Ba2InIrO6 (P-3m1): theory against experiment

### Volume
| source | value | notes |
|---|---|---|
| r²SCAN | 14.48 Å³/atom | calculated |
| experiment | 14.56 Å³/atom | diffraction |